Simulation summary

Cd2Ti2P3Cl3 (space group C2/m), at 4.5 GPa | PET-OMat-S+D3(BJ) (machine-learned potential) | V/N: 19 Å3/atom
Co3 Pd2 (space group I4/mmm, no. 139) | EAM (force field) | frequency of the lowest Γ-point optical mode (negative values denote imaginary frequencies): 99.95 cm-1
B1 Ga1 N1 P1 (space group P3m1, no. 156) | rev-vdW-DF2 | density: 4.024 g/cm^3 | mean distance to the closest neighbouring atom: 1.948 Å | cell length a: 3.104 Å | cell parameter along the c axis: 12.42 Å | mean distance between the Ga site and its first-shell neighbors: 2.251 Å
cubic Laves phase NbCr2, under biaxial strain of +2% in the (111) plane, other dimensions fixed | LDA (VWN) | density of electronic states g(E) within roughly 0.2 eV on either side of the Fermi level: 1.157 states/eV per atom
Hf4 N5 Zr1 (space group I4/mmm, no. 139) | vdW-DF | density of electronic states g(E) within roughly 0.2 eV on either side of the Fermi level: 0.325 states/eV per atom
1T-platinum diselenide (space group P-3m1, no. 164) | vdW-DF-cx | density of electronic states g(E) within roughly 0.2 eV on either side of the Fermi level: 0.232 states/eV per atom | Fermi-surface average of vF: 4.112 10⁵ m/s | Hill-averaged shear modulus GH: 32.70 GPa | E_VRH: 83.03 GPa | elastic modulus C11: 168.6 GPa | elastic modulus C12: 60.70 GPa
cubic potassium cadmium fluoride | DFT (PBE) | vL (polycrystal): 4.625 km/s | shear sound speed (polycrystalline): 2.314 km/s | θD^el: 296.0 K
Hf1 Ir1 O8 Ru2 (space group C2/m, no. 12) | DFT (PBE) | shortest bond length from Ir to its first coordination sphere: 2.009 Å | longest Ir bond length in the first coordination shell: 2.038 Å
As2 Ga3 P1 (space group Cm, no. 8) | GFN1-xTB (tight binding) | energy difference ΔE with respect to the Cm arrangement having 44% dissimilar-atom pairs: 2.415 meV/atom
Ba2TiTaO6 (space group P4/mmm) | PW91 | density of electronic states g(E) within roughly 0.2 eV on either side of the Fermi level: 0.231 states/eV per atom
C1 N4 Ti5 (space group C2/m, no. 12), sheared by +1.5% between the [001] and [010] axes | DFT (PBEsol) | density of electronic states g(E) within roughly 0.2 eV on either side of the Fermi level: 0.349 states/eV per atom | E_strained − E_unstrained: 1.487 meV/atom | shearing stress (τ): 3.383 GPa
Mg2 Se3 Sn1 (space group Immm, no. 71), fixed Mg2SnS3 cell | DFT (PBEsol) (remark: without LO-TO splitting) | highest phonon wavenumber at q = 0 (without LO–TO splitting): 295 cm-1
manganese phosphorus trisulfide (MnPS3) (space group C2/m, no. 12) | rev-vdW-DF2 | V/N: 20 Å3/atom
Al1 O6 Sc1 Y2 (space group P-6m2, no. 187), under biaxial strain of +0.5% in the (0001) plane | DFT (PBEsol) | frequency of the lowest Γ-point optical mode (negative values denote imaginary frequencies): 102.2 cm-1
delta-TiH2 (space group Fm-3m), at 3 GPa | DFT (PBE) | V/N: 7 Å3/atom [lab value: TiH2 (Fm-3m) at ambient pressure: volume = 7.25 Å³/atom (diffraction)]
Cd1 S1 Se1 Zn1 (space group Pmm2, no. 25), -1.6% axial strain in the [001] direction | Stillinger-Weber (force field) | frequency of the lowest Γ-point optical mode (negative values denote imaginary frequencies): 126.3 cm-1
Cu1 Ni1 (space group C2/m, no. 12) | CHGNet 0.3.0 (machine-learned potential) | V/N: 11 Å3/atom
Mg3 S4 Zn1 (space group C2/m, no. 12), under biaxial strain of +2.4% in the (010) plane | r2SCAN meta-GGA | V/N: 18 Å3/atom
MgV2O6 (space group C2/m), at 10 GPa | DFT (PBE) | ε(0): 10
AlAsS4 (space group Cmmm), on the lattice of AlVS4 | DFT (PBE) | density of electronic states g(E) within roughly 0.2 eV on either side of the Fermi level: 0.504 states/eV per atom
Li1 Na7 O4 (space group C2/m, no. 12) | DFT (PBEsol) | frequency of the lowest Γ-point optical mode (negative values denote imaginary frequencies): -112.3 cm-1
Sr2RuBiO6 (space group P4/mmm) | DFT (PBEsol) | V/N: 14 Å3/atom
Ge1 Sb2 Se2 Te2 (space group I-4m2, no. 119) | PET-MAD-S 1.6 (machine-learned potential) (remark: without LO-TO splitting) | highest phonon wavenumber at q = 0 (without LO–TO splitting): 135 cm-1
Al1 Ga1 P2 (space group P-4m2, no. 115) | DFT (PBE) (remark: without LO-TO splitting) | highest phonon wavenumber at q = 0 (without LO–TO splitting): 423 cm-1